tetragonal Sn2Ta5Si (I4/mcm, tetragonal)
functional: r2SCAN
theoretical density: 13.62 g/cm^3
decomposition energy ΔEd (compound minus competing phases): 50 meV atom⁻¹
atomisation energy per atom: 6.59 eV/atom
N(EF): 0.43 per eV per atom

SrReO3 (R-3c), transition: Néel
functional: PBE linear response, mean field
T_N^MFA (linear response): 1201 K

full-Heusler GaVCo2
functional: r2SCAN
G: 108 GPa
tensile modulus: 276 GPa

tetragonal TcNa2F6 (P42/mnm, tetragonal)
functional: a test of r2SCAN's magnetic order (no splitting calculated)
HSE06 mean altermagnetic band splitting: 0.000 eV

Gd2ZnSeS3 (Pc)
functional: PBE
net spin moment: 0.0 μB per atom

Pb2GaOsO6 (C2/m)
functional: r2SCAN
largest local moment: 1.30 μB
magnetisation μ0M: 0.00 T
E(lowest non-FM order) − E(FM): -55 meV per magnetic atom

tetragonal CuBaSeF (P4/nmm, tetragonal)
functional: HSE06
V/N: 21 Å³/atom

LiBa2O2Br (P3m1)
functional: r2SCAN+rVV10
formation energy from the elements: -2.5 eV/atom

rhombohedral PdLiF3 (R3c, rhombohedral)
functional: r2SCAN
formation energy from the elements: -2.1 eV/atom

tetragonal PtCuSr2O6 (I4/m, tetragonal)
functional: r2SCAN
calculated bandgap energy: 0.0 eV

trigonal Li5C3S2 (P-3m1, trigonal)
functional: PBE
V/N: 16 Å³/atom

LiBiSe2 (P-3m1)
functional: HSEsol
calculated bandgap energy: 1.5 eV

orthorhombic CuBiS2 (Pnma, orthorhombic)
functional: r2SCAN+rVV10
V/N: 22 Å³/atom
lab value: volume = 21.81 Å³/atom (diffraction)

PrRuSi (P4/nmm)
functional: PBE
theoretical density: 7.07 g/cm^3
decomposition energy ΔEd (compound minus competing phases): -36 meV atom⁻¹
N(EF): 0.67 per eV per atom

antifluorite sodium sulfide (Fm-3m, cubic), ion: Na, by: vacancy, directions: 1
functional: r2SCAN (on a learned potential's structures, which DFT didn't relax again where its forces were small, with any size correction from that potential's own relaxations)
activation energy for sodium vacancy hopping: 0.30 eV

orthorhombic RuRbO4 (Pnma, orthorhombic)
functional: r2SCAN
maximal altermagnetic spin-splitting energy: 0.00 eV
average altermagnetic (AM) splitting of opposite-spin bands: 0.000 eV
altermagnetic (AM) stabilisation energy ΔE = min(E_non-AM) − min(EAM): 0.0 meV per magnetic atom